{"compound": "cubic antiperovskite Ca3GeO", "space_group": "Pm-3m", "method": "SCAN", "volume [Å³ per atom]": 20.8, "experiment": "volume 21.14 Å³/atom (diffraction)"}
{"compound": "SrAg2Ga3", "space_group": "P6/mmm", "method": "PBEsol", "bulk modulus [GPa]": 69}
{"compound": "NiRuAl3", "space_group": "Cmmm", "method": "r2SCAN+rVV10", "density of states within about 0.4 eV of the Fermi level [states/eV per atom]": 0.436}
{"compound": "Ba2MnAl2O6", "space_group": "R-3m", "method": "LDA", "largest spin moment on one atom [μB]": 4.173}
{"compound": "C2H8ClNOGe", "space_group": "P-1", "method": "evGW0@PBEsol", "computed smallest direct gap [eV]": 7.043}
{"compound": "AsOF", "space_group": "P21", "system": "(010)-plane biaxial strain: +1%, cell clamped out of plane", "method": "rev-vdW-DF2", "mean electron effective mass [electron masses]": 1.22}
{"compound": "TaMnAu6", "space_group": "C2/m", "method": "PBEsol", "bulk modulus [GPa]": 179}
{"compound": "NiCuAsO", "space_group": "P4/nmm", "method": "PET-OMAD-S (machine-learned potential)", "elastic constant C44 [GPa]": 3.93, "Poisson's ratio (Hill average)": 0.428}
{"compound": "In2Ga2Se3S", "space_group": "Fmm2", "method": "r²SCAN", "volume [Å³ per atom]": 25.5}
{"compound": "Fe3As2O8", "space_group": "P-1", "system": "biaxial ε∥ = +2%, (001) plane", "method": "SCAN+rVV10", "net magnetic moment [μB per atom]": 0.92}
{"compound": "MnCr2SiSe6", "space_group": "R3", "method": "HSE06", "computed band gap [eV]": 0.76}
{"compound": "C4H4Cl2", "space_group": "P-1", "method": "TASK", "computed band gap [eV]": 3.29}
{"compound": "CuMoO4", "space_group": "Cmcm", "method": "HLE16", "net magnetic moment [μB per atom]": 0.17}
{"compound": "PtAg3", "space_group": "Pm-3m", "system": "sheared by +2.4% between the [001] and [110] axes", "method": "AM05", "density of states within about 0.2 eV of the Fermi level [states/eV per atom]": 0.281, "mean Fermi velocity [10⁵ m/s]": 8.601, "energy relative to the unstrained cell [meV/atom]": 1.733, "shear stress [GPa]": 1.528}
{"compound": "GaAl2N2As", "space_group": "P3m1", "method": "PBEsol", "reflectance at 589 nm [%]": 14.90, "refractive index at 589 nm": 2.161, "extinction coefficient at 589 nm": 0.407, "refractive index at 193 nm": 2.152, "extinction coefficient at 193 nm": 2.091}
{"compound": "ZrAl6", "space_group": "Fm-3m", "method": "PET-MAD-S 1.6 (machine-learned potential)", "volume [Å³ per atom]": 18.6}
{"compound": "ScSe2", "space_group": "C2/m", "method": "HSE03", "computed smallest direct gap [eV]": 1.524}
{"compound": "CaZn", "space_group": "Cmcm", "system": "+3.6% shear strain between [100] and [010]", "method": "r²SCAN", "density of states within about 0.2 eV of the Fermi level [states/eV per atom]": 0.748, "energy relative to the unstrained cell [meV/atom]": 2.043, "shear stress [GPa]": 0.692}
{"compound": "W2CrTe4Se2", "space_group": "P3m1", "method": "rev-vdW-DF2", "density of states within about 0.2 eV of the Fermi level [states/eV per atom]": 0.351, "spin polarisation near the Fermi level [%]": 61.10, "largest spin moment on one atom [μB]": 2.353}
{"compound": "ScRuZn5", "space_group": "P4/mmm", "method": "HSE06", "computed band gap [eV]": 0.00}
{"compound": "Ni2MnFe", "space_group": "Pmmm", "method": "MEAM (force field)", "volume [Å³ per atom]": 11.6}
{"compound": "GaSCl", "space_group": "Amm2", "method": "rev-vdW-DF2", "computed band gap [eV]": 2.27}
{"compound": "PbBi2Te2Se2", "space_group": "P2/m", "system": "+1.5% axial strain in the [100] direction", "method": "r2SCAN+rVV10", "mean electron effective mass [electron masses]": 0.25}
{"compound": "ordered Zr0.5Ti0.5O2", "space_group": "Pmmm", "system": "+1.2% axial strain in the [010] direction", "method": "rSCAN", "hole mass (harmonic mean over directions) [m_e]": 2.370}
{"compound": "MnCoP", "space_group": "P4/nmm", "method": "MACE-MPA-0 (machine-learned potential)", "lowest optical phonon at the zone centre (negative if imaginary) [cm⁻¹]": 142.5}
{"compound": "Mg12Ag2AlGa", "space_group": "Cmmm", "system": "biaxial ε∥ = +1%, (001) plane", "method": "mBEEF", "density of states within about 0.4 eV of the Fermi level [states/eV per atom]": 0.370}
{"compound": "C5N4", "space_group": "R3c", "method": "PBEsol+D3(BJ)", "remark": "doubtful", "hole mass (harmonic mean over directions) [m_e]": 2.731}
{"compound": "Mo2S3", "space_group": "P21/m", "system": "+1.5% biaxial strain in the (001) plane", "method": "mBEEF", "computed band gap [eV]": 0.00}
{"compound": "Fe5CoRh2", "space_group": "P42/mmc", "method": "HSE06", "density of states within about 0.4 eV of the Fermi level [states/eV per atom]": 0.198, "spin polarisation near the Fermi level [%]": -6.05, "largest spin moment on one atom [μB]": 3.371}
{"compound": "3R-CuAlO2", "system": "+2% strain along the [0001] axis, no transverse cell relaxation", "method": "LAK", "energy relative to the unstrained cell [meV/atom]": 6.669, "uniaxial stress, positive in tension [GPa]": 11.19}
{"compound": "C2H3AuClN", "space_group": "P21/m", "method": "HSE06+BSE", "binding energy of the lowest direct exciton [eV]": 1.190, "energy of the lowest bright exciton [eV]": 3.403, "onset of strong absorption (10 per μm) [eV]": 3.263, "reflectance at 589 nm [%]": 12.14, "refractive index at 589 nm": 2.070}
{"compound": "MgHgZn2TeSe3", "space_group": "Cm", "system": "Cm ordering, 67% unlike pairs", "method": "PBEsol", "computed band gap [eV]": 0.76}